DFT results

Within EAM (force field), Ta (Fm-3m) is found to have a volume of 17.7 Å³/atom. Measurements on Ta (P-421m) find a volume of 18.34 Å³/atom (diffraction). InB2N2P (Cm) was studied in PBE, where its calculated smallest direct gap equals 0.910 eV. Sr$_{2}$MgWSe$_{6}$ (I4/m) was studied in PET-OMAD-S (machine-learned potential), where its elastic constant C11 equals 77.69 GPa, its elastic constant C12 equals 41.93 GPa, its elastic constant C13 equals 44.98 GPa, its elastic constant C33 equals 87.79 GPa and its elastic constant C44 equals 0.02 GPa. ordered ScIn$_{0.5}$Al$_{0.5}$O$_{3}$ (R3) was studied in HSE03, where its calculated smallest direct gap equals 5.018 eV. Within PET-OMat-S+D3(BJ) (machine-learned potential), indium monotelluride (P6$_{3}$/mmc) is found to have a bulk modulus of 25 GPa. Experimentally, InTe (I4/mcm) has a bulk modulus of 28.7 GPa (high-pressure diffraction). Within PBE, CsAuCuCl$_{3}$ (Ama2) (+0.8% uniaxial deformation along [100]) is found to have an energy relative to the unstrained cell of 0.084 meV/atom and a uniaxial stress, positive in tension of 0.102 GPa. Ge$_{2}$Sb$_{2}$Se$_{2}$Te$_{3}$ (Cm) (+1.5% uniaxial deformation along [100]) was studied in HSE06, where its calculated band gap equals 0.22 eV. Within PBE, GeBi$_{2}$S$_{2}$Te$_{2}$ (Imm2) is found to have a volume of 30.9 Å³/atom. GaAl2B2N5 (R3m) was studied in r2SCAN, where its calculated band gap equals 3.40 eV. Ba$_{2}$Cu$_{3}$As$_{2}$O$_{2}$ (I4/mmm) was studied in PBEsol, where its volume equals 17.7 Å³/atom. Within MACE-MPA-0 (machine-learned potential), PdAg$_{5}$Sn$_{2}$ (Pmm2) is found to have a lowest optical phonon at the zone centre (negative if imaginary) of 39.42 cm⁻¹. HfZr$_{2}$SnO$_{8}$ (Pmm2) was studied in PBE, where its volume equals 11.6 Å³/atom. chromium orthovanadate-III was studied in PBE, where its longest distance from O to its first shell of neighbours equals 2.013 Å. CuBiSbCl (P3m1) was studied in LDA, where its electron effective mass equals 0.29 m_e. Within PBEsol, octalithium stannate (R$\bar{3}$) is found to have an electron effective mass of 0.61 m_e. baddeleyite-type titania (P2$_{1}$/c) ((100) in-plane biaxial strain of +1%) was studied in WC, where its calculated smallest direct gap equals 2.340 eV. When unstrained TiO2 (anatase, I41/amd) is measured, the smallest direct gap is 3.98 eV (experiment quoted from earlier work).